Mg2MnSe3 (Imm2), at 1 GPa / MS2 / magnetization M: 0.8 μB/atom
Y3MnAl3Sn2 (#189) / MS2 / magnetization M: 0.3 μB/atom
FeAg9Zn2 (P4/mmm) / DFT-PBEsol / magnetization M: 0.3 μB/atom
Re2Sn2S7Se (#156) / r2SCAN+rVV10 / magnetization M: 0.4 μB/atom
CoSn (#221) / MS2 / magnetization M: 0.5 μB/atom
CrGa3 (#139), using the CrAl3 cell parameters / HISS / magnetization M: 0.9 μB/atom
CuCdZn5O7 (#160) / DFT-PBEsol / magnetization M: 0.0 μB/atom
BaFeO2H (#123) / PBEsol+SOC / magnetization M: 0.6 μB/atom
MnPt4Cu3 (#47) / DFT-r2SCAN / magnetization M: 0.6 μB/atom
NpGa6 (#123) / DFT (LDA) / magnetization M: 0.0 μB/atom
Fe3Pd3Pt2Ni2 (#6) / DFT-PBEsol / magnetization M: 1.2 μB/atom
LuNdO2 (R-3m), on the lattice of GdNdO2 / rMS-RPBEl / magnetization M: 1.0 μB/atom
NpGa3 (#123), [110] axis strained uniaxially by +2.25% / PBEsol+SOC (remark: not the ground state) / magnetization M: 0.0 μB/atom
Sr2HfIrO6 (#12) / DFT-PBEsol / magnetization M: 0.1 μB/atom
clinopyroxene MnGeO3, ferromagnetic (001) planes stacked antiferromagnetically / HLE17 / magnetization M: 0.0 μB/atom
TiAg (#221) / DFT-PBEsol (remark: doubtful) / magnetization M: 0.5 μB/atom
CrFe2Pd (Fm-3m) / vdW-DF-C09 (remark: not the ground state; doubtful) / magnetization M: 0.8 μB/atom
MnAu2Ga (Fm-3m) / N12-SX / magnetization M: 1.1 μB/atom
Co3Sn2Sb (P4/mmm) / DFT-HSE06 / magnetization M: 0.7 μB/atom
Pb2NiF6 (P-3m1), on the lattice of Ba2NiF6 / DFT-r2SCAN / magnetization M: 0.2 μB/atom
VAg4 (#12) / DFT-PBEsol / magnetization M: 0.0 μB/atom
FeB (#63), spiral magnetic structure, 120° turn angle / DFT-PBEsol / magnetization M: 0.0 μB/atom; vs measured: FeB (Pnma): saturation moment per atom = 0.549 μB (powder, magnetometry)
Cs2IrF6 (#225), +3% (111) biaxial strain, out-of-plane dimension fixed / DFT-PBEsol / magnetization M: 0.1 μB/atom
VNi2Si2 (#139) / DFT-HSE06 / magnetization M: 0.2 μB/atom